Computed values

compound, space group, case, measured, method, remark, result
InB2As3, "P63/m, hexagonal", -, -, PET-OMAD-S (machine-learned potential), doubtful: it includes the strain energy of another functional's geometry, ΔHf 0.50 eV per atom
Pd4Te3SeI8, "Cm, monoclinic", -, -, SOGGA11-X, -, computed electronic band gap 1.52 eV
Sn2CuPd9, "P4/mmm, tetragonal", -1% [110] uniaxial strain, -, PET-OMat-S (machine-learned potential), -, average volume per atom 15.8 Å³ per atom
Al4V, "Im-3m, cubic", -, -, DFT-r2SCAN, -, mass density 2.656 g/cm^3; mean NN distance 2.527 angstrom; cell parameter a 5.835 angstrom; average nearest-neighbor distance at the 2-coordinate Al site 2.527 angstrom
C16H11IO, "P1, triclinic", pressure: 2 GPa, -, r2SCAN+D3(BJ), -, average volume per atom 9.5 Å³ per atom
VTiO4, "I-4m2, tetragonal", +0.75% equibiaxial strain in (001), -, LAK, -, density of states within about 0.2 eV of the Fermi energy 0.542 states/eV per atom; near-EF spin polarization 100 %; maximum atom-resolved spin moment 1.055 Bohr magnetons
AuNi2, "P-3m1, trigonal", -, -, PET-OMat-S (machine-learned potential), -, bulk elastic modulus 169 GPa
NbO2, Pbca, -, "NbO2 (I41/a): formation enthalpy = -795 kJ/mol, or -2.747 eV/atom (298 K)", DFT-r2SCAN, -, ΔHf -2.72 eV per atom
TaCl3Br, "C2/m, monoclinic", -, -, M06-SX, -, computed min. direct gap 2.464 eV
NbHfS3Te, "P3m1, trigonal", -0.75% [1-100] uniaxial strain, -, rev-vdW-DF2, -, total energy per atom referenced to zero strain 0.346 meV atom⁻¹; applied uniaxial stress (σ > 0 for tension) -0.599 GPa
Pt9Nb2Mg, "P4/mmm, tetragonal", -, -, SevenNet-l3i5 (machine-learned potential), without LO-TO splitting, ω_max(Γ) 276 cm⁻¹
Sc4AlSeS2, P2/m, -, -, DFT-HSE06, -, ΔHf -1.50 eV per atom
SnCo2Pt5, "I4/mmm, tetragonal", -, -, WC, -, magnetic moment 0.59 μ_B/atom
ordered Cd0.5Hg0.5S, "P4/mmm, tetragonal", -, -, MACE-MPA-0 (machine-learned potential), -, modulus of rigidity (Hill average) 24.42 GPa; Hill-averaged Young's modulus 65.44 GPa; c11 103.4 GPa; c12 50.61 GPa; c13 52.51 GPa; c33 96.38 GPa
tetragonal YNbO4, I41/a, +1% biaxial strain in the (001) plane, -, DFT-r2SCAN, -, CBM effective mass 2.20 m_0
Sn3SSe2Te3, "P3m1, trigonal", with the lattice vectors of Pt3SSe2Te3, -, DFT-HSE06, doubtful, density of states within about 0.2 eV of the Fermi energy 0.228 states/eV per atom
Co2USi2, "Fmmm, orthorhombic", +3% equibiaxial strain in (001), -, optB86b-vdW+SOC, -, density of states within about 0.4 eV of the Fermi energy 1.619 states/eV per atom; maximum atom-resolved spin moment 1.205 Bohr magnetons; magnitude of the largest atomic orbital magnetic moment 1.637 Bohr magnetons
CdBi2S4, R-3m, -, -, PET-MAD-S 1.6+D3(BJ) (machine-learned potential), -, ΔHf -0.60 eV per atom
AlRhU, "P-62m, hexagonal", +2.25% [0001] uniaxial strain, "unstrained AlRhU (P-62m): saturation moment per atom = 0.35 μB (single crystal, 2 K, SQUID magnetometry)", PBEsol+SOC, -, magnetic moment 0.49 μ_B/atom
Al4NiGd2Si2, "I4/mmm, tetragonal", -, -, MACE-MPA-0 (machine-learned potential), -, bulk elastic modulus 95 GPa
Ru9CrV2, "P4/mmm, tetragonal", -, -, DFT-HSE06, -, density of states within about 0.4 eV of the Fermi energy 0.843 states/eV per atom
C5H5NO3S, P21/c, at 6 GPa, -, HSE03, -, CBM effective mass 1.53 m_0
Y4PtTe3, Cmmm, -, -, r2SCAN+rVV10, -, computed electronic band gap 0.00 eV
NaCl-type CeS, -, -, "bulk modulus = 82 GPa (powder, isothermal, static compression)", PET-OMat-S (machine-learned potential), -, bulk elastic modulus 73 GPa